Simulation summary

hybrid DFT (HSE06) run on AuCuNi₃Sn₂ [No. 8], (010) slab, 7.8 Å film finished: electron work function = 4.62 eV
r2SCAN+SOC run on RuV₃ [No. 63], (001) slab, 6.3 Å film finished: surface energy γ = 3.12 J m-2
DFT (r2SCAN) run on CaIrLa₂ [No. 160], point defect Sr(La) (site 1 of 2), 1 in 14 finished: DOS near E_F (about ±0.4 eV) = 0.929 states/eV per atom
GAM run on IrK₄O₄ [No. 12] finished: largest local spin magnetic moment μ_spin = 1.616 Bohr magnetons
DFT (r2SCAN) run on Ag₂CaZn₂ [No. 139] finished: DOS near E_F (about ±0.4 eV) = 0.410 states/eV per atom
optB86b-vdW run on Bi₂HgSn [No. 166], (112̄0) slab, 8.8 Å film finished: electron work function = 4.38 eV
PET-OMat-S (machine-learned potential) run on C₃MoY₃ [No. 63], point defect Va(Y)⁰ (site 2 of 2), 28-atom cell, from the pure elements finished: formation energy E_f = 5.04 eV
DFT-LDA run on stannite copper cadmium germanium sulfide finished: m_e* = 0.08 m_e
DFT (r2SCAN) run on Se₆TaZr₂ [No. 2], point defect Sb(Se) (next to 2 Ta and 1 Zr), 1 in 24 (remark: doubtful: it includes the strain energy of another functional's geometry) finished: ΔE_sub = 1.94 eV
PBE0 run on FeAlF6 [R-3], neutral Fe-on-Al antisite, 32-atom cell finished: calculated largest gap near E_F = 5.082 eV, calculated occupied-unoccupied gap = 5.082 eV, total spin magnetic moment of the cell = 25 Bohr magnetons, largest local spin magnetic moment μ_spin = 4.306 Bohr magnetons
SCAN run on antimony trisulfide [No. 2], ultrathin sheet, 1 layer finished: IP = 5.75 eV
PET-MAD-S 1.6 (machine-learned potential) run on Au₅Ca₆Pd [No. 12], point defect Ba(Ca) (next to 6 Au and 2 Pd), 1 in 18 finished: ΔE_sub = 0.40 eV
DFT (PBEsol) run on Al₄Co₅Ga [No. 123] finished: DOS near E_F (about ±0.2 eV) = 0.502 states/eV per atom, G_VRH = 114.8 GPa, modulus of elasticity (Hill average) = 288.0 GPa, elastic stiffness constant C11 = 299.5 GPa, elastic stiffness constant C12 = 144.5 GPa, elastic stiffness constant C13 = 142.4 GPa
DFT (r2SCAN) run on ScIn2GaN4 [Cm], Cd substituting for Sc, 1 in 4 finished: ΔE_sub = 6.12 eV
r2SCAN+rVV10 run on CoPO4 [Pnma] (remark: not the ground state) finished: largest local spin magnetic moment μ_spin = 3.029 Bohr magnetons [experiment: ordered moment = 3.1 μB (for Co, neutron powder diffraction)]
HSEsol run on Ge₄S₂SeTe [No. 160], (112̄0) slab, 7.8 Å film (remark: doubtful: it includes the strain energy of another functional's geometry) finished: surface energy γ = 0.25 J m-2
DFT (PBEsol) run on Ag₂Cr₂S₆Si [No. 12], (010) slab, 5.1 Å film (remark: not the ground state) finished: largest local spin magnetic moment μ_spin = 2.811 Bohr magnetons
DFT (r2SCAN) run on MnO₈Pt₃ [No. 166] (remark: not the ground state) finished: calculated band-gap energy = 1.41 eV
DFT (r2SCAN) run on BaS₄SrTi [No. 11], point defect Ag(Sr), 1 in 4 finished: cell length a = 6.729 Å, unit cell dimension b = 6.888 Å, unit-cell edge length c = 8.675 Å, avg. dopant–NN distance (6 neighbors) = 2.744 Å, lattice volume change on a per-atom basis = -0.445 %
hybrid DFT (HSE06) run on In5NP3As [Cm], (010) surface, 8.1 Å film finished: calculated direct band gap = 1.708 eV
DFT (r2SCAN) run on Ag₄AuPd [No. 12], (100) slab, 12.8 Å film finished: average nearest-neighbour interatomic distance = 2.816 Å, separation of the film's two opposite outermost atomic planes = 11.34 Å, minimum distance between any two atoms = 2.795 Å
DFT (PBEsol) run on Sc4AsTe3 [Cmmm], P substituting for As, 1 in 4 finished: DOS near E_F (about ±0.4 eV) = 0.552 states/eV per atom
hybrid DFT (HSE06) run on Ta2MoN3 [Pmc21] finished: calculated band-gap energy = 0.00 eV
DFT-LDA run on NZr₃ [No. 167], point defect Bᵢ⁰, 32-atom cell finished: DOS near E_F (about ±0.4 eV) = 0.790 states/eV per atom
DFT (r2SCAN) run on LaPt6Ge3Si [P-6m2], Al substituting for Pt (11-fold site), 1 in 18 finished: DOS near E_F (about ±0.4 eV) = 0.375 states/eV per atom
hybrid DFT (HSE06) run on Co₃FePd₂ [No. 156], (112̄0) slab, 6.5 Å film finished: electron work function = 4.23 eV
DFT (r2SCAN) run on C₂N₂PbS₂ [No. 15], point defect N(S)⁰, 28-atom cell, from the pure elements finished: formation energy E_f = 2.02 eV
BEEF-vdW run on Cu₄RuY₅ [No. 123], (101) slab, 10.0 Å film finished: calculated band-gap energy = 0.00 eV
DFT (r2SCAN) run on AuO₂PoRb₅ [No. 123] finished: cell length a = 5.708 Å, unit-cell edge length c = 9.549 Å
hybrid DFT (HSE06) run on Cu₃Sn [No. 139], (100) slab, 7.7 Å film (remark: doubtful) finished: DOS near E_F (about ±0.2 eV) = 0.345 states/eV per atom
PET-OMAD-S (machine-learned potential) run on AlAuTi [No. 216], (110) slab, 6.4 Å film finished: surface energy γ = 1.86 J m-2
r2SCAN+D3(BJ) run on CdI₆Pb₂ [No. 162] finished: hole effective mass (harmonic mean over directions) = 0.705 m_e